DFT results

When Mg₂Au₆Ga intermetallic in P4₂/mnm is calculated with r2SCAN, the volume is 17.1 Å³ per atom. We ran r2SCAN on Rh₅ZnGa₆ intermetallic in Immm and found that its volume is 13.9 Å³ per atom. We ran r2SCAN on Li₃AuHg₂In₃ intermetallic in P6̄2m and found that its volume is 20.3 Å³ per atom. When the lanthanum plutonium oxide LaPu₂O₆ in Cm is calculated with r2SCAN+U, the volume is 13.6 Å³ per atom. When Y₂NiRh intermetallic in Amm2 is calculated with r2SCAN, the volume is 20.6 Å³ per atom. We ran r2SCAN on the lanthanum beryllium aluminum sulfide La₃BeAlS₇ in P6₃ and found that its volume is 22.5 Å³ per atom. When MnNi7As2 in I4/mmm is calculated with r2SCAN, the volume is 12.4 Å³ per atom. When the sodium thallium rhodium chloride NaTl₂RhCl₆ in Fm3̄m is calculated with r2SCAN+rVV10, the volume is 24.6 Å³ per atom. We ran r2SCAN on the nickel gallium silicide Ni₆Ga₈Si in R3̄ and found that its volume is 13.4 Å³ per atom. When TiNbCP in P3̄m1 is calculated with r2SCAN, the volume is 13.1 Å³ per atom. When BaPd₂Au₃ intermetallic in P6/mmm is calculated with r2SCAN, the volume is 20.8 Å³ per atom. We ran r2SCAN+rVV10 on C₈H₂₄Ge₄MnN₂S₁₀ in I4̄ and found that its volume is 12.8 Å³ per atom. When U₃Tl₂Po₆ in C2/m is calculated with r2SCAN+rVV10, the volume is 39.5 Å³ per atom. When ZrInGa₂ intermetallic in P4/mmm is calculated with r2SCAN, the volume is 18.9 Å³ per atom. When the barium iron rhodium arsenide BaFeRhAs₂ in I4̄m2 is calculated with r2SCAN, the volume is 21.4 Å³ per atom. When the sodium osmium chloride NaOsCl₅ in C2/c is calculated with r2SCAN+rVV10, the volume is 24.2 Å³ per atom. When Rb2KNiBr6 in P21/c is calculated with r2SCAN+U+rVV10, the volume is 32.6 Å³ per atom. When H₅IO₆ in P2₁/c is calculated with r2SCAN+rVV10, the volume is 8.9 Å³ per atom. As measured, it has a volume of 9.30 Å³/atom (diffraction). When Bi(AsF6)F2 in P21/m is calculated with r2SCAN+rVV10, the volume is 13.6 Å³ per atom. When TaIrB3 in Cmcm is calculated with r2SCAN, the volume is 9.5 Å³ per atom. We ran r2SCAN on BaMgIrIn₂ intermetallic in P4/mmm and found that its volume is 27.5 Å³ per atom. When the calcium ruthenium rhodium germanide CaRuRhGe₂ in I4̄m2 is calculated with r2SCAN, the volume is 18.0 Å³ per atom. We ran r2SCAN on the nickel rhodium selenide Ni₃Rh₃Se₈ in R3̄m and found that its volume is 18.4 Å³ per atom. When NbIrPd intermetallic in Cmcm is calculated with r2SCAN, the volume is 15.6 Å³ per atom. When Hg2CuTi-type Fe₂CrGa is calculated with r2SCAN, the volume is 12.7 Å³ per atom. Experiment gives Fe2CrGa (Fm-3m) a volume of 12.35 Å³/atom (diffraction). We ran r2SCAN on Fr2UTe3O12 in R-3m and found that its volume is 16.6 Å³ per atom. When Nb₁₃V₃ intermetallic in Amm2 is calculated with r2SCAN, the volume is 17.4 Å³ per atom. We ran r2SCAN+rVV10 on the cesium bismuth hydride Cs₄BiH in C2/c and found that its volume is 45.0 Å³ per atom. We ran r2SCAN+U on the rubidium calcium manganese fluoride Rb₂CaMnF₆ in Fm3̄m and found that its volume is 16.4 Å³ per atom. We ran r2SCAN+rVV10 on the thorium americium arsenide Th₂AmAs₃ in Immm and found that its volume is 26.9 Å³ per atom. We ran r2SCAN on Ag₂Au₅Zn₄ intermetallic in P1̄ and found that its volume is 17.3 Å³ per atom. When BaPdCuAl in R3m is calculated with r2SCAN, the volume is 23.6 Å³ per atom.